Simulation summary

According to PET-OMat-S (machine-learned potential), Ag3AuTi2 (space group P4mm) has a volume of 17.2 Å³/atom.

According to PBEsol, Mg2Ba2P2O (space group I4/mmm) has a shear modulus (Hill average) of 33.67 GPa, a Young's modulus (Hill average) of 81.30 GPa, an elastic constant C11 of 108.3 GPa, an elastic constant C12 of 43.44 GPa and an elastic constant C13 of 17.82 GPa.

According to HISS, ordered KLiSe0.5Te0.5 (space group P4mm) (uniaxially strained by +2.4% along [110], zero transverse strain) has a lowest optical phonon at the zone centre (negative if imaginary) of 78.38 cm⁻¹.

According to HSE06, YHOSe (space group P21/m) (-3% biaxial strain in the (001) plane) has a volume of 16.2 Å³/atom.

According to r²SCAN, CdHgBi2As2 (space group Pm) (remark: doubtful: this method may have relaxed the cell to another structure than the given one; without LO-TO splitting) has a top optical phonon of 170 cm-1.

At the OFR2 level, ordered Ge0.25Si0.75 (space group P-4m2) (shear strain of +3% between the [100] and [001] directions) shows an energy relative to the unstrained cell of 4.339 meV/atom and a shear stress of 2.272 GPa.

According to PBEsol, Si3CSn2 (space group Imm2) has a density of states within about 0.2 eV of the Fermi level of 0.188 states/eV per atom, a shear modulus (Hill average) of 36.53 GPa, a Young's modulus (Hill average) of 95.81 GPa, a Poisson's ratio (Hill average) of 0.311, a Vickers hardness (empirical estimate) of 5.516 GPa and a longitudinal speed of sound in a polycrystal of 5.426 km/s.

According to r²SCAN, Ti5TaAl2C4 (space group P-3m1) has a volume of 12.8 Å³/atom.

According to r²SCAN, Co3ScC (space group Pm-3m) (constrained to the ScRh3C lattice) has a net moment of 0.79 μB/atom.

According to HSE06, Al2Pt3Sr (space group P6/mmm) has a computed band gap of 0.00 eV.

As measured, GaAl2N3 (alloy, P63mc) has a band gap of 4.87 eV (film, optical transmittance and reflectance). At the HSEsol level, GaAl2N3 (space group Immm) (-0.75% biaxial strain in the (010) plane) shows a computed band gap of 4.07 eV.

At the r²SCAN level, ordered Cd0.5Mg0.5S0.5Te0.5 (space group Pmm2) (under biaxial strain of -1.5% in the (100) plane) (remark: without LO-TO splitting) shows a top optical phonon of 333 cm-1.